SrPb [Cmcm], +2% uniaxial strain along [100]
functional: PBEsol
lattice constant a: 5.139 Å
unit-cell parameter b: 12.15 Å
unit-cell edge length c: 4.586 Å
theoretical density: 6.841 g/cc
mean nearest-neighbour distance: 3.252 Å
minimum distance from Sr to its nearest neighbors: 3.419 Å
measured: SrPb (Cmcm): a = 5.018, b = 12.23, c = 4.648 Å (on the paper's own axes)

K₃TaO₈ [I4̄2m, #121]
functional: PBEsol
formation energy: -1.50 eV atom⁻¹

PdPtSbCd [P3m1, #156]
functional: PET-MAD-S 1.6 (machine-learned potential)
lowest ω_opt(Γ) (< 0 if imaginary): 102.3 cm^-1

Ba₂FeSnO₆ [Pmmm, #47]
functional: r²SCAN
remark: doubtful: it includes the strain energy of another functional's geometry
energy relative to the P4/mmm phase: -4.85 meV per atom

α-quartz germanium dioxide
functional: HSE06
calculated band-gap energy: 5.08 eV
measured: band gap = 6.6 eV (hexagonal, quartz type)

TaW₄Mo₃ [Cmmm, #65]
functional: PET-OMat-S (machine-learned potential)
remark: without LO-TO splitting
ω_max(Γ): 233 cm^-1

InGaAlAs3 [Cm]
functional: PBE0@PBE
calculated direct gap E_g,dir: 1.945 eV

ZnSnO₂ [P4mm, #99]
functional: rev-vdW-DF2
effective mass of electrons: 0.34 mₑ

Ga₄P₃As [I4̄2m, #121]
functional: PBEsol
calculated band-gap energy: 1.29 eV
measured: GaP0.75As0.25 (alloy, F-43m): band gap = 2.12 eV (300 K, indirect, single-crystal epitaxial film, optical measurement)

BaPbZr2O6 [Pmm2], -1.5% uniaxial strain along [001]
functional: vdW-DF
V/N: 15.5 Å3/atom

RuNiAl2 [P4/mmm], +2% biaxial strain in the (110) plane
functional: PET-MAD-S 1.6 (machine-learned potential)
strain energy: 11.57 meV per atom
⟨σ_∥⟩ (tension positive): 7.061 GPa

B2 ruthenium aluminide, -0.75% biaxial strain in the (111) plane
functional: PET-MAD-S 1.6 (machine-learned potential)
remark: without LO-TO splitting
ω_max(Γ): 333 cm^-1

RuIr₃Si₈ [Cmmm, #65]
functional: TPSS
electronic density of states near the Fermi level (within about 0.4 eV): 0.424 states/eV per atom

Sn₂GeSi [Pm, #6]
functional: PBE+D3
V/N: 28.7 Å3/atom

aluminum antimonide (AlSb), +2.4% biaxial strain in the (111) plane, other dimensions held
functional: PET-OMAD-S (machine-learned potential)
strain energy: 12.92 meV per atom
⟨σ_∥⟩ (tension positive): 2.834 GPa

MgSeO4 [Cmcm]
functional: PBEsol+U
V/N: 12.3 Å3/atom

sodium silicide (NaSi) [C2/c, #15], +1.6% biaxial strain in the (001) plane
functional: HSE06@PBE
calculated band-gap energy: 1.68 eV

Ag2CO3 [P63/mmc]
functional: PBE+D3(BJ)
effective mass of electrons: 0.50 mₑ

Ca₂WTeO₈ [I4̄, #82], -3% biaxial strain in the (100) plane
functional: MACE-MPA-0 (machine-learned potential)
V/N: 13.4 Å3/atom

anti-CdCl2-type cesium oxide
functional: HSE06@PBE
calculated band-gap energy: 2.29 eV
measured: band gap = 2.0 eV

ScIn₂N₃ [P3m1, #156]
functional: LDA
V/N: 14.8 Å3/atom

In₂GaP₂Sb [I4mm, #107], on the lattice of In2GaAs2Sb
functional: r2SCAN+SOC
calculated band-gap energy: 0.00 eV

ScInSe₂Te [R3m, #160]
functional: PBE+D3(BJ)
remark: without LO-TO splitting
ω_max(Γ): 257 cm^-1

mercury sulfide (HgS) [P3₁21, #152], at 2 GPa
functional: SevenNet-0 (machine-learned potential)
V/N: 21.8 Å3/atom
measured: HgS (P3221) at ambient pressure: volume = 23.55 Å³/atom (diffraction)

BaNi₂P₂ [I4/mmm, #139], -1% biaxial strain in the (001) plane
functional: PBEsol
V/N: 17.7 Å3/atom

silica (SiO₂) [Ima2, #46], +1% biaxial strain in the (001) plane
functional: r²SCAN
effective mass of electrons: 0.60 mₑ
measured: SiO2 (amorphous): electron mass = 0.5 m_e (film, tunnelling effective mass, thermally grown thin oxide, Fowler-Nordheim tunnelling)

CdIn₄As₄S [R3m, #160], +0.5% biaxial strain in the (10-10) plane
functional: r²SCAN
remark: doubtful: the gap is so narrow that the bands may be crossed or inverted
calculated direct gap E_g,dir: 0.074 eV

Sn5Ge2Si5 [Pmm2]
functional: GFN1-xTB (tight binding)
remark: without LO-TO splitting
ω_max(Γ): 463 cm^-1

CdMnS₂ [R3m, #160]
functional: PBE
remark: not the ground state
lowest ω_opt(Γ) (< 0 if imaginary): 51.23 cm^-1

GeSi₃ [P3m1, #156], at 4 GPa
functional: GLLB-SC
calculated band-gap energy: 0.53 eV

CsInO₂ [P6₃/mmc, #194], at 16 GPa
functional: MACE-MPA-0+D3(BJ) (machine-learned potential)
V/N: 15.1 Å3/atom

Pd₃Zn₃Al₂ [Pmm2, #25], at 9 GPa
functional: PBE
DOS at E_F: 0.280 states/eV per atom